## Ag8Ni (I4/mmm)
PET-OMat-S (machine-learned potential) results
C44: 38.94 GPa
polycrystalline Poisson's ratio ν (Hill average): 0.383
longitudinal sound velocity vl (polycrystalline): 3.587 km s⁻¹
polycrystalline shear wave velocity: 1.560 km s⁻¹
Debye temperature (elastic): 204.0 K

## PtAgCu2Al6 (P3m1)
PBEsol results
incompressibility: 120 GPa

## CoAgCu6 (P2/m)
r2SCAN results
ΔEf: 0.14 eV/atom

## Zr3S2Se2Te2 (P3m1), P3m1 atomic arrangement with 26% mixed pairs
rev-vdW-DF2 results
volume per atom: 26.5 A^3/atom

## pyrite-type plumbic oxide (Pa-3)
PET-OMat-S (machine-learned potential) results
volume per atom: 13.5 A^3/atom
experiment: PbO2 (P42/mnm): volume 13.88 Å³/atom (diffraction)

## SrCaZnP2 (Cmc21)
r2SCAN results
CBM effective mass: 0.34 mₑ

## Co2CuIn (P4/mmm)
r2SCAN results
optical reflectivity at a wavelength of 589 nm: 48.59 %
refractive index at 589 nm: 2.635
k at 589 nm: 2.700
refractive index at 193 nm: 1.287
k at 193 nm: 2.110

## WAs (Pnma)
r2SCAN results
optical reflectivity at a wavelength of 589 nm: 51.68 %
refractive index at 589 nm: 3.546
refractive index at 193 nm: 2.422
k at 193 nm: 2.705

## SrCuS2 (Cmcm)
PBEsol results
ΔEf: -1.16 eV/atom

## Ta5B6 (Cmmm)
BLYP results
density of states N(E) averaged over approximately EF ± 0.4 eV: 0.259 states/eV per atom

## In3Ga2As3Sb2 (I-4m2), uniaxial ε_[100] = -2.4%, ε⊥ = 0
HSE06 results
calculated energy gap: 0.25 eV

## ZrCo5 (Cmmm)
PBEsol results
softest optical mode frequency at q = 0 (negative if unstable): 118.1 cm-1

## SrAu2GeS2Se2 (P21212), P21212 order with 54% unlike pairs
SevenNet-0 (machine-learned potential) results
Debye temperature (elastic): 109.8 K

## ScBiO3 (Pm-3m)
HSE06 results
calculated energy gap: 1.74 eV

## BaPbMnO4 (I4mm)
HISS results
remark: doubtful: the result may have an error that comes from the set-up or the analysis
maximum spin magnetic moment on a single atom: 2.729 μB

## Cd5OTe4 (I-4m2), under uniaxial strain of -1.2% in the [001] direction
PBEsol results
calculated energy gap: 0.39 eV